Computed values

formula & space group & case & method & remark & result & lab value \\
\hline
rock-salt ThN & Fm-3m & (100) surface & r2SCAN+rVV10 & - & surface energy 1.49 J/m² & - \\
cubic perovskite CsPbI$_3$ & - & - & r²SCAN & - & electronic permittivity by r2SCAN 5.39 & - \\
tetragonal RbCoO$_2$ & I$\bar{4}$2d, tetragonal & - & r²SCAN & - & volume 15.9 Å³ per atom & - \\
hexagonal W$_2$CO$_2$ & P$\bar{6}$m2, hexagonal & - & r²SCAN & - & net moment 0.00 μB per atom & - \\
monoclinic Na$_5$Lu$_6$AuS$_{12}$ & C2, monoclinic & - & HSE06 & - & density 5.38 g/cm³ & - \\
trigonal Ba$_2$P & P$\bar{3}$m1, trigonal & - & r2SCAN+rVV10 & - & density 3.37 g/cm³; energy above competing phases 38 meV/atom; cohesive energy 3.69 eV/atom; states at Fermi level 0.47 per eV per atom & - \\
cubic CoTiTe & F$\bar{4}$3m, cubic & - & r2SCAN+rVV10 & - & largest atomic moment 0.42 μB; magnetisation 0.13 T; size of the spin polarisation at Fermi level 41 %; lead of parallel spins over the best other order 3.4 meV per magnetic atom & - \\
tetragonal Ru$_4$AlSi$_3$ & I4/mmm, tetragonal & pH: 7 & a Pourbaix diagram (r2SCAN, with tabulated energies of ions and oxides) & - & driving force to decompose in water at pH 7 and 1.23 V 5.01 eV per atom; share of its atoms other than O and H that dissolve or leave as gas at pH 7 and 1.23 V 25 %; volume of the solids with oxygen that it turns into at pH 7 and 1.23 V, over its own 2.1 & - \\
tetragonal Ba$_3$GeO$_5$ & P4/ncc, tetragonal & - & r²SCAN & - & binding energy of a hydrogen-like donor 26.63 meV; orbital radius of a hydrogen-like donor 14.0 Å; static permittivity that screens a point charge 19.2 & - \\
GaAs grown in a hydrogen ambient (10^−1 bar, 850 °C, anion share 0.5) with Zn at a doping level of 10^19 cm⁻³ and given a post-growth anneal at 450 °C & - & - & our DFT code (r2SCAN) & - & log10 of the holes per cm³ 19.00; acceptor level 0.0222 eV; log10 of the solubility per cm³ 20.62; supersaturation -0.826 eV & - \\
orthorhombic CoBrCl & Pmm2, orthorhombic & - & r2SCAN+rVV10 & - & net moment 0.00 μB per atom & - \\
F–Y pair (3-fold coordinated F) in 2-nm-thick HfO$_2$ on top of 1.15-nm-thick SiO$_2$ with a dipole potential step of +0.2 V & - & - & PBEsol & - & equivalent oxide thickness 1.60 nm & - \\
orthorhombic Na$_4$MgHgF$_8$ & Immm, orthorhombic & - & HSE06 & - & theoretical band gap 5.04 eV & - \\
Be-doped (10^15.4 cm⁻³) GaAs alloyed with 40% GaP and grown at 600 °C with an anion share of 0.7 & - & - & VASP (PBEsol) & - & log10 of the holes per cm³ 15.40; log10 of the solubility per cm³ 20.24; supersaturation -1.19 eV & - \\
(10$\bar{1}$0)-oriented hexagonal LaRh surface & P6$_3$/mmc, hexagonal & - & PBE & - & work function 2.32 eV & - \\
orthorhombic BaPd$_2$Si & Pnma, orthorhombic & - & r²SCAN & - & theoretical band gap 0.00 eV & - \\
⅔ I + ⅓ H on Si(111) at −1% strain & - & - & our DFT code (LDA) & - & grafting energy -0.484 eV per site & - \\
CuZnS2 & P-4m2 & (001) surface & r²SCAN & - & surface energy 0.64 J/m² & - \\
PbSbO2I & I4mm & - & HSE06 & - & theoretical least direct gap 2.65 eV & PbSbO2I (alloy, I4/mmm): band gap = 2.48 eV (UV/Vis diffuse reflectance) \\
hexagonal HfIrGa & P$\bar{6}$2m, hexagonal & - & r²SCAN & - & density 14.64 g/cm³; energy above competing phases -69 meV/atom; cohesive energy 6.37 eV/atom; states at Fermi level 0.31 per eV per atom & - \\
tetragonal LaNbSi & P4/nmm, tetragonal & - & r²SCAN & - & volume 23.4 Å³ per atom & - \\
tetragonal Mo2B & I4/mcm & - & PBE & - & density 9.17 g/cm³; energy above competing phases 20 meV/atom; cohesive energy 6.61 eV/atom; states at Fermi level 0.73 per eV per atom & density = 9.2 g/cm³ (tetragonal, 298 K) \\
1T-HfS2 & P-3m1 & - & HSE06 & - & theoretical band gap 1.85 eV & band gap = 2.06 eV (20 K, transmittance and thermoreflectance) \\
(10$\bar{1}$4)-oriented rhombohedral TlYS$_2$ surface & R$\bar{3}$m, rhombohedral & - & HSE06, with the vacuum from r2SCAN+rVV10 & - & ionisation energy by HSE06 4.47 eV; electron affinity by HSE06 2.42 eV & - \\
(100)-oriented tetragonal PtHg$_2$ surface & P4/mmm, tetragonal & - & PBE & - & surface energy 0.49 J/m² & - \\
orthorhombic InOBr & Pmmn, orthorhombic & - & r²SCAN & - & mean electron mass 0.30 electron masses & - \\
As/Ge(111) at +0.5% strain & - & - & VASP (PBE) & counted from the hydrogen-terminated face & added surface stress 2.76 N/m & - \\
Li–O complex in Al$_{27}$Ga$_9$N$_{36}$ & - & - & HSE06 multiphonon capture (equal parabolas, linear coupling) plus radiative capture & - & log10 of the hole capture coefficient -6.56 cm³/s & - \\
tetragonal GaSbO$_4$ & P$\bar{4}$2$_1$m, tetragonal & - & HSE06 & - & theoretical band gap 3.09 eV & - \\
crystal of CuScO$_2$ with magnesium doping of 10^17.45 per cm³, thermally annealed at 490 °C following 490 °C growth at anion share 0.42 and copper share 0 under hydrogen at 10^−0.5 bar & - & - & VASP (PBEsol) & hydrogen from H2 or its compound with the anion, whichever gives it the lower chemical potential & acceptor level 0.256 eV & - \\
NV⁻ center in 3C-SiC with two Sn cap atoms and C at the side site under (+2, +2, −2)% strain & - & - & PBE spin-spin tensor & - & zero-field splitting D 1144 MHz; rhombic splitting E 586 MHz & - \\
Sb2Te5O16F8 & P1 & - & HSE06+D3 & - & net moment 0.00 μB per atom & - \\